Simulation summary

As measured, ZrO2 (P42/nmc) has a volume of 11.16 Å³/atom (diffraction). At the r2SCAN level, tetragonal ZrO₂ shows a volume of 11 Å³ per atom.

At the vdW-DF level, HfTaC₂ in P4̄m2, tetragonal (ε_biax = +1% in the (100) plane) shows a volume of 16 Å³ per atom.

At the r2SCAN level, MgCdGeSiO6 in R3 (-3% biaxial strain in the (0001) plane) shows an electron effective mass of 0.35 electron masses.

At the PBE level, HfTaSi2 in R-3m (-1% uniaxial strain along [11-20]) shows a density of states within about 0.2 eV of the Fermi level of 0.526 states/eV per atom and a mean Fermi velocity of 4.747 10⁵ m/s.

According to AM05, ScPtZn in Cmcm (remark: doubtful: it includes the strain energy of another functional's geometry) has a formation energy of -0.9 eV per atom.

At the r2SCAN level, ordered Ga₀.₅Al₀.₅N in P3m1, trigonal shows an electron effective mass of 0.25 electron masses.

According to optB88-vdW, WSe₂ in P6₃/mmc, hexagonal (lattice fixed to that of WS₂) has a lowest optical phonon at the zone centre (negative if imaginary) of 38.07 cm⁻¹.

According to BLYP, ZrTiCo2Bi2 in P-4m2 (on the lattice of ZrTiCo2Sb2) (remark: without LO-TO splitting) has a highest zone-center phonon of 246 cm⁻¹.

Experiment gives Hf (P63/mmc) a volume of 22.38 Å³/atom (diffraction). At the r2SCAN level, α-Hf shows a volume of 22 Å³ per atom.

At the HSE06 level, LuCuNCl in P3m1, trigonal shows a calculated smallest direct gap of 3.824 eV.

At the PBE level, theta-Al₂O₃ (+1% strain applied along the [001] axis) shows an electron effective mass of 0.37 electron masses.

At the MACE-MPA-0 (machine-learned potential) level, La₅LuO₉ in R3, rhombohedral (remark: without LO-TO splitting) shows a highest zone-center phonon of 525 cm⁻¹.